Simulation summary

SrAuO2 [C2/m]
functional: DSH
computed band-gap energy: 3.32 eV

Ni2VPO7 [Cm]
functional: PBEsol+SOC
net magnetic moment μ: 0.36 μ_B/atom

Nb5Mo3 [P4/mmm], (100) in-plane biaxial strain of -2%
functional: HISS
computed band-gap energy: 0.00 eV

ordered Cs0.5Li0.5I [P4/nmm], +1.5% uniaxial strain parallel to [001]
functional: PBEsol+D3+SOC
computed band-gap energy: 3.28 eV

ordered In0.2Al0.8As0.2Sb0.8 [R3m], -0.75% uniaxial strain parallel to [11-20]
functional: HSE03
computed band-gap energy: 0.35 eV

BaRuNiO6 [P312]
functional: r²SCAN
average volume per atom: 13.9 Å³/atom

Ni6In5Sn [R32], [0001], [1-100] shear strain component = +1.5%
functional: HSE03
density of states within about 0.4 eV of the Fermi energy: 0.375 states/eV per atom
strain energy E_s: 0.559 meV/atom
stress in shear: 0.722 GPa

Ta2TiWC2 [P3m1]
functional: HISS
density of states within about 0.2 eV of the Fermi energy: 0.171 states/eV per atom

Cd3Mg4S6Se [R3m]
functional: DD-RSH-CAM
computed band-gap energy: 3.69 eV

ScZr2MgN [P4/mmm], biaxially strained by +2.4% in the (001) plane, cell otherwise fixed
functional: GGA-PBEsol
minimum optical phonon frequency ω_min at the Γ point (imaginary modes negative): 172.9 1/cm

Ir3Li [P4/mmm]
functional: HSE
remark: doubtful: it includes the strain energy of another functional's geometry
ΔE_f: 0.07 eV per atom

orthorhombic silicon(IV) sulfide, -1% uniaxial strain parallel to [100]
functional: DD-RSH-CAM
computed lowest direct bandgap: 5.559 eV

BaNbP2O8 [C2/m], +2.25% uniaxial strain parallel to [100]
functional: DFT-LDA
remark: doubtful: a missing or small moment may come from starting with too little spin, or none
density of states within about 0.4 eV of the Fermi energy: 0.531 states/eV per atom

powellite (calcium molybdenum oxide), +1.5% uniaxial strain parallel to [110]
functional: r²SCAN0
computed lowest direct bandgap: 6.089 eV
measured: unstrained CaMoO4 (tetragonal scheelite, I41/a): band gap 4.5 eV (single crystal, optical absorption)

IrAsO4 [I4_1md]
functional: PBEsol+SOC
density of states within about 0.4 eV of the Fermi energy: 0.342 states/eV per atom
largest on-site spin moment: 0.021 Bohr magnetons

ordered Cs0.5Rb0.5AuClF2 [Cm]
functional: PBEsol+D3(BJ)
ΔE_f: -1.47 eV per atom